According to GW (G₀W₀@r2SCAN), tetragonal TaAgO$_{3}$(100) (space group No. 127) (d$_{slab}$ = 8.3 Å) has a calculated smallest direct gap of 4.395 eV.
As measured, Ti3La4O12 (R-3) has an optical gap of 3.9 eV (at an unstated temperature, from a diffuse-reflectance Tauc plot, on a powder). At the r2SCAN+rVV10 level, rhombohedral Ti$_{3}$La$_{4}$O$_{12}$ (space group No. 148) shows a calculated max. energy gap near E$_{F}$ of 3.422 eV and a calculated highest occupied to lowest unoccupied eigenvalue gap of 3.422 eV.
According to LDA (VWN), $\mathrm{Ir_{Ni}}$ in B2 AlNi (space group No. 221) (1 of 16 replaced) has a N(E) within ~0.4 eV of E$_{F}$ of 0.428 states/eV per atom.
At the DFT-r2SCAN level, a neutral Cd vacancy (site 5 of 6) in Cd3STe2 (space group P3m1) (48-atom cell, from the pure elements) (remark: doubtful) shows a defect formation energy of 2.8 eV.